Computed values

Q: What does DFT (r2SCAN) give for RuCo2Ni2Si10 (R3m) (at 3 GPa)?
A: The DOS within ~0.4 eV of E_F is 0.247 states/eV per atom.

Experiment gives GeTe (Fm-3m) at ambient pressure a volume of 27.27 Å³/atom (diffraction).
Q: What does r2SCAN+SOC give for rock-salt GeTe (at 8 GPa)?
A: The average volume per atom is 23.6 Å³/atom.

Task: estimate the r2SCAN-L result for PtTi4Al5 (P4/m) (-1.2% uniaxial strain along [001]).
Answer: average volume per atom 15.7 Å³/atom

Experiment gives unstrained SeS (phase not stated) a density of 3.056 g/cm³ (273 K).
Q: What does HSE06+D3 give for SeS (P1, triclinic) (+1% biaxial strain in the (001) plane)?
A: The unit-cell edge length a is 4.646 Å, the lattice constant b is 4.701 Å, the c-axis length is 9.224 Å, the ρ is 3.119 g cm⁻³, the average distance from each atom to its closest neighbor is 2.144 Å and the minimum first-shell distance around S is 2.032 Å.

As measured, SnS (orthorhombic, Pnma) has a band gap of 1.08 eV.
Q: What does HSE12 give for SnS (Pm-3m, cubic)?
A: The calculated E_g is 0.00 eV.

Q: What does PET-OMat-S (machine-learned potential) give for In2SbSe (R-3m, rhombohedral)?
A: The G_H is 14.40 GPa, the Hill-averaged Young's modulus is 39.31 GPa, the stiffness matrix element C11 is 64.69 GPa, the stiffness matrix element C12 is 37.00 GPa, the stiffness matrix element C13 is 42.02 GPa and the stiffness matrix element C33 is 64.00 GPa.

Task: estimate the HSE12 result for NaCd2InS4 (Cm).
Answer: calculated direct gap E_g,dir 2.600 eV and median photon energy of the optical transitions 7.353 eV

Task: estimate the hybrid DFT (HSE06) result for MnPdP (Pmmn, orthorhombic) (spins parallel).
Answer: calculated E_g 0.00 eV

Task: estimate the DFT-PBEsol result for MgZnPbTiO6 (R3, rhombohedral).
Answer: effective mass of electrons 0.44 m_e

Q: What does DFT-PBEsol give for Ti5VRhNi (Pmm2, orthorhombic)?
A: The average volume per atom is 14.5 Å³/atom.

Q: What does HSE06+BSE give for SrPbHf2O6 (Imm2, orthorhombic) (+1.5% biaxial strain in the (100) plane)?
A: The reflectance at 589 nm is 16.75 % and the refractive index n (λ = 589 nm) is 2.386.

Q: What does HSE06+BSE give for Cs2Ca2PAs (P4mm)?
A: The median photon energy of the optical transitions is 4.208 eV.